First-principles data

orthorhombic SbSBr (Pnma, orthorhombic) (biaxially strained by -1.2% in the (100) plane) was studied in PBE+D3(BJ), where its length of lattice vector a equals 8.271 Å, its length of lattice vector b equals 3.885 Å, its length of lattice vector c equals 9.618 Å, its mass per unit volume equals 5.023 g/cm3, its average nearest-neighbor distance equals 2.658 Å and its minimum first-shell distance around Sb equals 2.518 Å. When SbSBr (Pnma) is measured, a = 8.2, b = 3.95, c = 9.7 Å (diffraction, on the paper's own axes). When unstrained SbSBr (Pnma) is measured, the density is 4.94 g/cm³ (298 K, X-ray).
Within GGA-PBEsol, monoclinic LiLa₂TaO₆ (P2₁/c, monoclinic) (biaxially strained by -2% in the (001) plane) is found to have a calculated bandgap energy of 3.95 eV.
Within HSE06@PBE, orthorhombic AlB₂N₃ (Cmc2₁, orthorhombic) (at 8 GPa) is found to have a calculated direct band gap of 6.116 eV.
CaMn2SbBi (P3m1) (+1.6% uniaxial strain along [11-20]) was studied in GGA-PBEsol, where its largest local spin magnetic moment μ_spin equals 3.802 μB.